Computed values

According to PBEsol, rhombohedral NiPd [R-3m] has a density of electronic states g(E) within roughly 0.2 eV on either side of the Fermi level of 1.675 states/eV per atom, an avg. Fermi velocity v_F of 2.799 10⁵ m/s, a near-E_F spin polarization of -77.71 % and a maximum site-projected spin moment of 0.849 Bohr magnetons. According to LAK, trigonal InAlCO [P3m1] (remark: doubtful: the average over energy may be far from the value at the Fermi level itself, and can even change the other way) has a density of electronic states g(E) within roughly 0.2 eV on either side of the Fermi level of 0.080 states/eV per atom. Measurements on Ba2MnMoO6 (Fm-3m) find an ordered moment of 3.87 μB (for Mn, 1.5 K, neutron powder diffraction). According to MS2, double perovskite Ba₂MnMoO₆ has a density of electronic states g(E) within roughly 0.2 eV on either side of the Fermi level of 0.418 states/eV per atom, a near-E_F spin polarization of -100 % and a maximum site-projected spin moment of 1.177 Bohr magnetons. According to AM05, Cu2Cd2N [P4/mmm] (at 6 GPa) has a density of electronic states g(E) within roughly 0.2 eV on either side of the Fermi level of 0.356 states/eV per atom. According to r²SCAN, orthorhombic FeCoB [Ima2] has a density of electronic states g(E) within roughly 0.2 eV on either side of the Fermi level of 0.485 states/eV per atom, a near-E_F spin polarization of -52.96 % and a maximum site-projected spin moment of 2.419 Bohr magnetons. At the vdW-DF-cx level, rhombohedral TaReS₂Se₂ [R3m] shows a density of electronic states g(E) within roughly 0.2 eV on either side of the Fermi level of 0.662 states/eV per atom. At the MS2 level, orthorhombic Ta₃NbC₄ [Cmmm] shows a density of electronic states g(E) within roughly 0.2 eV on either side of the Fermi level of 0.318 states/eV per atom. According to PBEsol, Pb2HgTe3 [Imm2] (remark: doubtful) has a density of electronic states g(E) within roughly 0.2 eV on either side of the Fermi level of 0.068 states/eV per atom. According to PBEsol, Fe2Co5Ni3 [P3m1] has a density of electronic states g(E) within roughly 0.2 eV on either side of the Fermi level of 1.186 states/eV per atom, a near-E_F spin polarization of -54.19 % and a maximum site-projected spin moment of 2.127 Bohr magnetons. At the PBEsol level, Zr4Mo2CN [P-3m1] shows a density of electronic states g(E) within roughly 0.2 eV on either side of the Fermi level of 1.083 states/eV per atom. At the PBEsol level, tetragonal Cu₂S (copper(I) sulfide) [I4₁/amd] ((001) biaxial strain, ε_∥ = +2.25%, ε_⊥ = 0) shows a density of electronic states g(E) within roughly 0.2 eV on either side of the Fermi level of 0.063 states/eV per atom and an average in-plane stress (tensile positive) of 4.104 GPa. According to SCAN, Sn2Ge5Si [R3m] (-1% biaxial strain in the (0001) plane) has a density of electronic states g(E) within roughly 0.2 eV on either side of the Fermi level of 0.149 states/eV per atom. According to PBE, monoclinic Pt₂PdNiGe₄ [Pm] (-4.5% strain along the [001] axis, no transverse cell relaxation) has a density of electronic states g(E) within roughly 0.2 eV on either side of the Fermi level of 0.267 states/eV per atom, an E_strained − E_unstrained of 20.51 meV per atom and a uniaxial stress (+ tensile, − compressive) of -9.510 GPa. At the AM05 level, D019 MoIr₃ (remark: doubtful) shows a density of electronic states g(E) within roughly 0.2 eV on either side of the Fermi level of 0.688 states/eV per atom. At the PBEsol level, monoclinic Cu₂PdSn [P2₁/m] (biaxial ε_∥ = -1%, (001) plane) shows a density of electronic states g(E) within roughly 0.2 eV on either side of the Fermi level of 0.358 states/eV per atom, an E_strained − E_unstrained of 1.605 meV per atom and an average in-plane stress (tensile positive) of -1.722 GPa. According to PW91, orthorhombic HfSi (hafnium monosilicide) [Cmmm] has a density of electronic states g(E) within roughly 0.2 eV on either side of the Fermi level of 0.410 states/eV per atom. According to PBE+D3(BJ), trigonal NbMoS₃Se [P3m1] (ε_[1-100] = -0.5%, uniaxial) has a density of electronic states g(E) within roughly 0.2 eV on either side of the Fermi level of 0.451 states/eV per atom, an E_strained − E_unstrained of 0.312 meV per atom and a uniaxial stress (+ tensile, − compressive) of -0.888 GPa. According to SCAN, tetragonal Ca₂TiNbO₆ [P4/mmm] has a density of electronic states g(E) within roughly 0.2 eV on either side of the Fermi level of 0.192 states/eV per atom. At the LDA level, monoclinic FeCo₂Ni [P2/m] shows a density of electronic states g(E) within roughly 0.2 eV on either side of the Fermi level of 0.897 states/eV per atom, an avg. Fermi velocity v_F of 2.972 10⁵ m/s, a near-E_F spin polarization of -59.01 % and a maximum site-projected spin moment of 2.486 Bohr magnetons. According to AM05, AuScSTe [R3m] (remark: doubtful) has a density of electronic states g(E) within roughly 0.2 eV on either side of the Fermi level of 0.043 states/eV per atom. According to PBE, orthorhombic Ta₂WMo₃ [Amm2] has a density of electronic states g(E) within roughly 0.2 eV on either side of the Fermi level of 0.512 states/eV per atom. At the LDA level, CrTaC2 [R-3m] shows a density of electronic states g(E) within roughly 0.2 eV on either side of the Fermi level of 0.694 states/eV per atom, an avg. Fermi velocity v_F of 2.859 10⁵ m/s, a near-E_F spin polarization of 33.25 % and a maximum site-projected spin moment of 1.445 Bohr magnetons. According to PBE, CdHgAsCl [P3m1] (on the lattice of CdHgPCl) has a density of electronic states g(E) within roughly 0.2 eV on either side of the Fermi level of 0.181 states/eV per atom and an avg. Fermi velocity v_F of 3.547 10⁵ m/s. According to r²SCAN, tetragonal Mn₃BN₃ [P4/mmm] has a density of electronic states g(E) within roughly 0.2 eV on either side of the Fermi level of 0.318 states/eV per atom, a near-E_F spin polarization of 50.41 % and a maximum site-projected spin moment of 3.749 Bohr magnetons.